With HSE06, we obtain for rhombohedral IrPdO2 (R-3m) a compression modulus of 215 GPa.
With PBEsol, we obtain for tetragonal barium thioaluminate (I422) a compression modulus of 36 GPa.
With SevenNet-0 (machine-learned potential), we obtain for orthorhombic Ga2AlP2As (Imm2) a compression modulus of 75 GPa.
Calculations on rhombohedral Ba2AuN (R-3m) with PBEsol yield a compression modulus of 43 GPa.
With PBEsol, we obtain for monoclinic Mg2LaYNi4Ga4 (C2/m) a compression modulus of 94 GPa.
Calculations on monoclinic VPt2Ni2 (C2/m) with PBEsol yield a compression modulus of 261 GPa.
With MACE-MPA-0 (machine-learned potential), we obtain for monoclinic BaAs2 (P21/m) (remark: doubtful: it relaxed to a cell whose proportions differ from the given one's by over 8%) a compression modulus of 30 GPa.
With rVV10, we obtain for monoclinic InGa2S2Se (Cm) a compression modulus of 27 GPa.
With PBEsol, we obtain for tetragonal SrCa3Ni4C4 (I-42m) a compression modulus of 99 GPa.
Calculations on tetragonal TaPt (P4/mmm) with PET-OMat-S (machine-learned potential) yield a compression modulus of 235 GPa.
Calculations on orthorhombic Ti2TaAl3 (Cmmm) with PET-MAD-S 1.6 (machine-learned potential) yield a compression modulus of 121 GPa.
Calculations on ZrTiNbN3 (P3m1) with HSE06 yield a compression modulus of 303 GPa.
Calculations on rhombohedral BaPdAgGa (R3m) with PBEsol yield a compression modulus of 54 GPa.
With HSE06, we obtain for cubic BaSrAuP (F-43m) a compression modulus of 43 GPa.
With PBEsol, we obtain for rhombohedral FeCo5Te6 (R-3) a compression modulus of 137 GPa.
Calculations on monoclinic CdBeSe2 (Cm) with PET-OMAD-S (machine-learned potential) yield a compression modulus of 61 GPa.
With PBEsol, we obtain for monoclinic Ca3AlGa2Si2TaO14 (C2) a compression modulus of 108 GPa.
Calculations on rhombohedral Ge3Te4 (R-3m) with rVV10 yield a compression modulus of 33 GPa.
Calculations on orthorhombic Mg3MoW2Rh6 (Cmmm) with PBEsol yield a compression modulus of 177 GPa.
With HSE06, we obtain for trigonal Sr3Ag2Zn2P4 (P-3m1) a compression modulus of 62 GPa.
With PET-OMAD-S (machine-learned potential), we obtain for diamond-cubic germanium (Fd-3m) a compression modulus of 63 GPa. As measured, it has a bulk modulus of 77 GPa (diamond structure, single crystal).
With Stillinger-Weber (force field), we obtain for trigonal ordered ZnSe0.25Te0.75 (P3m1) a compression modulus of 64 GPa.
Calculations on tetragonal InGa2AsBi2 (I-4m2) with PET-MAD-S 1.6 (machine-learned potential) yield a compression modulus of 44 GPa.
Calculations on tetragonal Li2MgZnAs2 (P-4m2) with PET-OMat-S (machine-learned potential) yield a compression modulus of 52 GPa.
Calculations on trigonal CdTiWO6 (P312) with B3LYP yield a compression modulus of 125 GPa.
Calculations on monoclinic MgAu2GeS2Se2 (C2) with PBEsol yield a compression modulus of 21 GPa.
With HSE06, we obtain for tetragonal IrNiGe4 (P4/mmm) a compression modulus of 144 GPa.
Calculations on rhombohedral RhAlF6 (R-3) with PET-OMat-S (machine-learned potential) yield a compression modulus of 46 GPa.
With PBEsol, we obtain for CaMg2Se2S (Imm2) a compression modulus of 62 GPa.
With PET-OMat-S (machine-learned potential), we obtain for orthorhombic RuAl7 (Fmmm) a compression modulus of 108 GPa.
With PET-OMAD-S (machine-learned potential), we obtain for tetragonal NaAgTe (P4/nmm) a compression modulus of 30 GPa.
With r2SCAN, we obtain for tetragonal indium phosphide (P42/mnm) a compression modulus of 63 GPa. Experimentally, InP (F-43m) has a bulk modulus of 71.1 GPa.